We ran PBE on FePb$_2$TaO$_6$ (Fm$\bar{3}$m) (in the ScPb$_2$TaO$_6$ lattice) and found that its largest single-site spin moment (m$_{max}$) is 4.019 μB. Experiment gives unstrained FePb2TaO6 (alloy, R3m) an ordered moment of 3.08 μB (for Fe, 10 K, neutron powder diffraction).
When an isolated sheet of CdMnCl$_4$ (+1% in-plane uniaxial strain perpendicular to the shortest lattice vector) is calculated with PBE+U, the largest single-site spin moment (m$_{max}$) is 4.643 μB.
We ran PBE on Hf$_5$FeBi$_3$ (P6$_3$/mcm) and found that its largest single-site spin moment (m$_{max}$) is 0.000 μB.
When Cr$_2$VAs$_2$I$_2$ (C2/m) (+2.4% [001] uniaxial strain) is calculated with PBEsol, the largest single-site spin moment (m$_{max}$) is 2.945 μB, the energy difference ΔE with respect to the unstrained lattice is 1.438 meV/atom and the uniaxial stress (+ tensile, − compressive) is 0.889 GPa.